cubic magnesium manganese(III) oxide
functional: r2SCAN
crystallographic density Dx: 4.363 g/cm³
average nearest-neighbor distance ⟨dNN⟩: 2.000 Å
lattice parameter a: 8.450 Å
mean distance between the manganese site and the 6 closest atoms: 2.024 Å

V4ZnAlC2 (P-6m2), +3% uniaxial strain along [1-100], other dimensions held
functional: CHGNet 0.3.0 (machine-learned potential)
total energy per atom referenced to zero strain: 5.927 meV/atom
uniaxial stress (tension positive): 5.093 GPa

Sn2CoSi2 (C2/m, monoclinic)
functional: r2SCAN
electronic DOS in a window of about ±0.2 eV centered on the Fermi energy: 0.435 states/eV per atom

Y4Ba3O9 (R3, rhombohedral), (0001) biaxial strain, ε = -1.2%
functional: HSE06
calculated Eg^dir: 4.997 eV
measured: unstrained Y4Ba3O9 (R3): band gap 5.59 eV (powder, diffuse reflectance)

TiZr4C2Se (P-6m2, hexagonal)
functional: MACE-MPA-0 (machine-learned potential)
remark: without LO-TO splitting
top zone-centre optical mode: 463 cm⁻¹

Zn2Au2Ba3P4 (P-3m1, trigonal), (0001) biaxial strain, ε = -1%
functional: optPBE-vdW
remark: doubtful
total energy per atom referenced to zero strain: 1.822 meV/atom

BiSbOSe2 (Cmc21, orthorhombic), in the BiSbOS2 lattice
functional: r2SCAN
average nearest-neighbor distance ⟨dNN⟩: 2.439 Å
mean first-shell distance ⟨R⟩ for the Se site: 2.975 Å

Al2Zn3S5Se (R3, rhombohedral)
functional: HSE06
mean atomic volume: 21.5 A^3/atom

Hf2FeGe (Cmcm)
functional: PBEsol+DMFT
maximum long-time d-shell magnetic moment in the paramagnetic phase: 0.390 μ_B
largest unscreened (instantaneous) d-shell local moment: 1.751 μ_B
quasiparticle mass enhancement: 1.389

Al4Ga4TeSe7 (P3m1, trigonal)
functional: r2SCAN+D3(BJ)
mean atomic volume: 25.4 A^3/atom

α-oxygen
functional: LDA
mean atomic volume: 15.1 A^3/atom

PuSi2 (Cmmm)
functional: HSE06
remark: doubtful: the cell isn't fully relaxed
calculated band-gap energy: 0.00 eV